Calculated properties

[DFT (r2SCAN)] ZrPtCuSi2 (#119): N(E_F) including spin-orbit coupling = 0.24 per eV per atom, cohesive energy E_c including the spin-orbit interaction = 5.56 eV/atom
[r2SCAN+rVV10] GaPH4Cl4 (#88): density-of-states mass of conduction electrons = 0.57 m0, 300 K effective density of conduction-band states N_C = 1.1e+19 cm^-3, energy difference between the first and second conduction bands = 0.83 eV, m_h* = 6.0 m0, hole density-of-states effective mass = 9.6 m0, N_v at room temperature = 7.5e+20 cm^-3
[r2SCAN+rVV10] Tl2PbIn2Br6 (#12): minimum lead–bromine bond distance d_min = 3.01 Å, minimum indium–bromine bond distance d_min = 3.16 Å, minimum thallium–bromine bond distance d_min = 3.23 Å
[r2SCAN+rVV10] Sn2(SO4)F2·H2O (#14): valence-band separation E_v1 − E_v2 = 0.00 eV
[r2SCAN+rVV10] Rb2ThI4Cl2 (#12): minimum thorium–chlorine bond distance d_min = 2.63 Å, minimum thorium–iodine bond distance d_min = 3.09 Å, minimum rubidium–chlorine bond distance d_min = 3.35 Å
[r2SCAN+rVV10] Li3YU2Te6 (#12): electron effective mass along b = 0.32 m0, effective mass of conduction electrons along a direction inclined 5° to the reciprocal lattice vector a* = 0.36 m0, effective mass m_n* for electrons 5° away from the c axis = 0.50 m0
[DFT (r2SCAN)] CuGeO3 (Pbam): calculated lowest direct bandgap = 1.66 eV; vs lab value: CuGeO3 (dehydrated dioptase type, R-3): band gap 3.47 eV (powder, 300 K, UV-VIS reflectance)
[r2SCAN+U+rVV10] Co2SbBr8 (#12): electron effective mass in a direction tilted 5 degrees from the a axis = 3.2 m0, electron effective mass along b = 5.7 m0, electron effective mass in a direction tilted 5 degrees from the perpendicular to the ab plane = 16 m0